## Bi2Sb2SeTe5, two-dimensional crystal
PBEsol results
ionization potential: 5.20 eV

## TiCoPt2Al2 (Amm2), substitutional tantalum impurity at the titanium site, 1-in-6 replacement
PBE results
unit-cell parameter a: 3.974 Å
lattice parameter b: 3.884 Å
lattice parameter c: 11.17 Å
average distance from the impurity site to the 12 nearest atoms: 2.788 Å
atomic volume change ΔΩ/Ω0: 0.541 %

## half-Heusler YNiBi (F-43m)
PBEsol results
unit-cell parameter a: 6.389 Å
experiment: a = 6.41 Å (half-Heusler (MgAgAs type), single crystal, X-ray diffraction)

## YGa4AlN6 (Cm), neutral gallium vacancy (site 2 of 2), 36-atom simulation cell
PBE results
total spin magnetic moment of the cell: 3 Bohr magnetons
maximum local spin moment: 0.503 Bohr magnetons

## Al5P4As (R3m)
SevenNet-l3i5 (machine-learned potential) results
remark: without LO-TO splitting
top zone-centre optical mode: 427 1/cm

## Y3ErNi4Sb4 (P-43m)
PBEsol results
V/N: 20.5 Å³/atom

## rutile WO2 (P42/mnm), (100) surface, 7.4 Å film
PBEsol results
density of states within about 0.2 eV of the Fermi energy: 0.382 states/eV per atom

## (11-20) WC-type NbN surface, film 11.8 angstroms in thickness
RPBE results
calculated Eg: 0.00 eV
experiment: bulk NbN (phase not stated): band gap 0 eV (a metal, no gap)

## NaSbO2 (C2/c)
TPSS results
me*: 0.41 m_0

## Al4Zr2C5 (R-3m)
PBEsol results
unit-cell parameter a: 3.331 Å
lattice parameter c: 40.83 Å
density: 4.449 g/cm³
⟨dNN⟩: 2.086 Å
average distance from Zr to its 6 nearest neighbors: 2.357 Å

## CaRh2O4 (Fd-3m)
PBE results
hole conductivity effective mass (directional harmonic mean): 2.340 m_0

## (010) MgZnO2 surface (Cm), film 6.6 angstroms in thickness
optB88-vdW results
conduction band minimum below the vacuum level: 3.49 eV

## W3MoB8 (P3m1), neutral molybdenum vacancy, 48-atom simulation cell
PBEsol results
density of states within about 0.4 eV of the Fermi energy: 0.268 states/eV per atom

## YNbB4 (Pmmm)
PBEsol results
unit-cell parameter a: 3.151 Å
lattice parameter b: 3.519 Å
lattice parameter c: 5.518 Å

## TiNiSi (P4/nmm), (100) surface, 9.0 Å film
LDA results
work function φ: 4.17 eV

## Fe4Co (C2/c)
PBEsol results
minimum nearest-neighbour distance: 2.363 Å

## (110) Li3Cl2I surface (I4/mmm), film 13.7 angstroms in thickness
WC results
ionization potential: 6.15 eV

## Fe (Fm-3m), copper at a substitutional site, 1-in-27 replacement
PBEsol results
remark: doubtful: the cells may be in different spin or electronic states, so their differences needn't come from the stated change
unit-cell parameter a: 3.434 Å
average distance from the impurity site to the 12 nearest atoms: 2.474 Å
atomic volume change ΔΩ/Ω0: 2.582 %

## (100) In5P3As2 surface (I-4m2), film 4.3 angstroms in thickness
TPSS results
remark: doubtful: it includes the strain energy of another functional's geometry
surface energy: 0.42 J/m2

## Mg4STe3 (P3m1), substitutional arsenic impurity at the tellurium site (site 3 of 3), 1-in-12 replacement
PBE results
unit-cell parameter a: 4.424 Å
lattice parameter c: 14.59 Å
average distance from the impurity site to the 4 nearest atoms: 2.610 Å
atomic volume change ΔΩ/Ω0: -1.476 %

## rock-salt CaTe (Fm-3m), (001) surface, 12.6 Å film
PBEsol results
surface energy: 0.35 J/m2

## SiGe5N8 (I-4), neutral germanium vacancy (site 1 of 2), 28-atom simulation cell
optB86b-vdW results
total spin magnetic moment of the cell: 4.001 Bohr magnetons
maximum local spin moment: 0.484 Bohr magnetons

## HfSnSe2Te2 (Pm), two-dimensional crystal, 1L
PBE+D3(BJ) results
⟨dNN⟩: 2.745 Å
distance between the outermost atomic planes: 3.437 Å
unit-cell parameter a: 3.828 Å
lattice parameter b: 6.933 Å

## Sn2ZrTiO6 (R3m)
MACE-MPA-0 (machine-learned potential) results
VRH shear modulus G: 20.04 GPa
polycrystalline Young's modulus (Hill): 56.27 GPa
elastic tensor component C11: 179.0 GPa
elastic tensor component C12: 99.66 GPa
elastic tensor component C13: 50.46 GPa
elastic tensor component C33: 138.7 GPa

## TaNiAl2 (I-4m2)
PBE results
density of states within about 0.2 eV of the Fermi energy: 0.749 states/eV per atom
average vF: 3.217 10⁵ m/s

## 3R-MoS2 (R3m), sheet, 2 layers
r2SCAN results
remark: doubtful
conduction band minimum below the vacuum level: 4.21 eV
experiment: MoS2 (P63/mmc): electron affinity 4 eV

## Sn3S2Se4 (C2/m)
PBE+D3(BJ) results
me*: 0.30 m_0

## Ta2O5 (Pmmn)
PBE0@PBE results
calculated Eg: 4.78 eV
experiment: Ta2O5 (phase not stated): band gap 3.9 eV

## MoSTe (P-3m1), two-dimensional crystal, 2-layer slab
PBE+D3(BJ) results
⟨dNN⟩: 2.516 Å
distance between the outermost atomic planes: 10.06 Å
average layer spacing d_avg: 6.815 Å

## PbSe (Cmcm), sheet, 2 layers
rev-vdW-DF2 results
ionization potential: 4.63 eV

## La3Ag4Sn4 (C2/m), substitutional strontium impurity at the lanthanum site (6-fold site), 1-in-9 replacement
PBEsol results
density of states within about 0.4 eV of the Fermi energy: 0.321 states/eV per atom

## CsCl-type IrGa, substitutional aluminum impurity at the gallium site, 1-in-16 replacement
PET-OMat-S (machine-learned potential) results
substitution energy: -1.08 eV